{"compound": "ε-FeSi", "space_group": "P2₁3, cubic", "system": "B_Si, 1-in-16 replacement", "method": "r2SCAN", "remark": "doubtful: the moment doesn't fit the electron count, so bands are partly filled on this k-mesh", "net spin magnetic moment per cell [Bohr magnetons]": 17.12, "maximum spin magnetic moment on a single atom [Bohr magnetons]": 1.997}
{"compound": "LaSbTe (1 0 0)", "space_group": "P4/nmm, tetragonal", "system": "t_film = 8.7 Å", "method": "PBEsol", "average nearest-neighbour interatomic distance [Å]": 3.039, "distance between the top and bottom atomic planes of the slab [Å]": 7.161, "min. internuclear distance [Å]": 2.927}
{"compound": "YCuAs₂ (1 0 0)", "space_group": "P4/nmm, tetragonal", "system": "t_film = 3.9 Å", "method": "PBEsol", "work function Φ [eV]": 4.38}
{"compound": "YGa2", "system": "(11-20) film, about 13 Å thick, with Si for the outermost Ga", "method": "r2SCAN", "work function Φ [eV]": 4.09}
{"compound": "GeSi₃", "space_group": "R3m, rhombohedral", "method": "r2SCAN+rVV10", "computed band gap [eV]": 0.68}
{"compound": "SnSi₃Ge₄", "space_group": "I-42m, tetragonal", "method": "r2SCAN", "a [Å]": 5.685, "unit-cell edge length c [Å]": 11.35}
{"compound": "Ti₂N₂S", "space_group": "Cmc2₁, orthorhombic", "method": "PBE", "average electronic part of the relative permittivity": 7.810}
{"compound": "NiAsSe", "space_group": "P2₁3, cubic", "system": "neutral Ni_As, supercell of 24 atoms", "method": "PBE", "average DOS within approximately ±0.4 eV of the Fermi level [states/eV per atom]": 0.594, "electron spin polarization in an energy window around EF [%]": -1.92}
{"compound": "fluorite-type PbF₂ (1 1 1)", "system": "t_film = 10.2 Å", "method": "HSE06@PBE", "ionization potential [eV]": 7.62}
{"compound": "BiSeI", "space_group": "Pnma, orthorhombic", "method": "PBEsol", "average volume per atom [Å^3/atom]": 32.0, "experimental value": "volume 32.34 Å³/atom (293 K, diffraction)"}
{"compound": "Ni₂AsBi (11-20)", "space_group": "P-6m2, hexagonal", "system": "t_film = 3.8 Å", "method": "PBEsol", "surface energy σ [J m-2]": 0.64}
{"compound": "Ni2In3", "space_group": "P-3m1", "system": "neutral In vacancy (6-fold site), 30-atom cell, Ni-rich", "method": "PBE", "remark": "doubtful: it includes the strain energy of another functional's geometry", "defect formation energy [eV]": 1.49}